Lattice constant a: calculated and measured

### 8H-ZnS (P63mc)
| source | value | notes |
|---|---|---|
| HSE | 3.836 Å | calculated |
| GGA-PBEsol | 3.788 Å | calculated |
| r²SCAN | 3.809 Å | calculated |
| GGA-PBE | 3.848 Å | calculated |
| expt. | 3.82 Å | 8H |

### θ-TaN
| source | value | notes |
|---|---|---|
| r²SCAN | 2.936 Å | calculated |
| GGA-PBEsol | 2.924 Å | calculated |
| GGA-PBE | 2.95 Å | calculated |
| expt. | 2.933 Å | WC type, formed under pressure |
| expt. | 2.934 Å | powder XRD refinement |

### SmCo12B6 (R-3m)
| source | value | notes |
|---|---|---|
| GGA-PBE | 9.403 Å | calculated |
| expt. | 9.432 Å | SrNi12B6 type, 298 K |
| expt. | 9.47 Å | SrNi12B6 type |

### Na3AuO3 (P42/mnm)
| source | value | notes |
|---|---|---|
| GGA-PBEsol | 9.4 Å | calculated |
| expt. | 9.465 Å | single crystal, X-ray diffraction |

### Sr2MnO3Cl (P4/nmm)
| source | value | notes |
|---|---|---|
| r²SCAN | 3.873 Å | calculated |
| expt. | 3.842 Å | diffraction |
| expt. | 3.845 Å | diffraction |

### NdFe4Sb12 (Im-3)
| source | value | notes |
|---|---|---|
| GGA-PBE | 9.18 Å | calculated |
| expt. | 9.13 Å | filled skutterudite |
| expt. | 9.136 Å | polycrystal, powder X-ray diffraction |

### PbFCl-type LaSF
| source | value | notes |
|---|---|---|
| r²SCAN | 4.049 Å | calculated |
| GGA-PBEsol | 4.001 Å | calculated |
| HSE | 4.036 Å | calculated |
| expt. | 4.02 Å | PbClF type |

### La2Mn2O3Se2 (I4/mmm)
| source | value | notes |
|---|---|---|
| r²SCAN | 4.11 Å | calculated |
| HSE | 4.119 Å | calculated |
| expt. | 4.127 Å | single crystal, 100 K, single-crystal X-ray diffraction |
| expt. | 4.139 Å | powder, 295 K, combined X-ray and neutron Rietveld refinement |

### AgInS2 (R-3m)
| source | value | notes |
|---|---|---|
| GGA-PBE | 3.82 Å | calculated |
| r²SCAN | 3.787 Å | calculated |
| GGA-PBEsol | 3.761 Å | calculated |
| HSE | 3.78 Å | calculated |
| expt. | 3.76 Å | diffraction |
| expt. | 3.772 Å | 293 K, synchrotron powder X-ray diffraction |

### 1T-SnSe2 (P-3m1)
| source | value | notes |
|---|---|---|
| GGA-PBEsol | 3.817 Å | calculated |
| HSEsol | 3.791 Å | calculated |
| r²SCAN | 3.84 Å | calculated |
| DFT-LDA | 3.801 Å | calculated |
| GGA-PBE | 3.871 Å | calculated |
| revPBE+D3 | 3.825 Å | calculated |
| vdW-DF3-opt2 | 3.859 Å | calculated |
| PBE+D3(BJ) | 3.841 Å | calculated |
| expt. | 3.811 Å | powder X-ray diffraction |
| expt. | 3.83 Å | CdI2-type layered, single crystal, HRTEM |
| expt. | 3.811 Å | diffraction |

### vacancy-ordered double perovskite Cs2PbCl6
| source | value | notes |
|---|---|---|
| GGA-PBE | 10.83 Å | calculated |
| r²SCAN | 10.54 Å | calculated |
| HSE | 10.73 Å | calculated |
| expt. | 10.44 Å | K2PtCl6 type (J1_1) |
| expt. | 10.42 Å | K2PtCl6 type |
| expt. | 10.415 Å | experimental value quoted from earlier work |

### Nb2SC MAX phase
| source | value | notes |
|---|---|---|
| GGA-PBEsol | 3.266 Å | calculated |
| r²SCAN | 3.323 Å | calculated |
| expt. | 3.279 Å | 293 K, powder XRD |
| expt. | 3.299 Å | 293 K, powder XRD |
| expt. | 3.278 Å | powder XRD |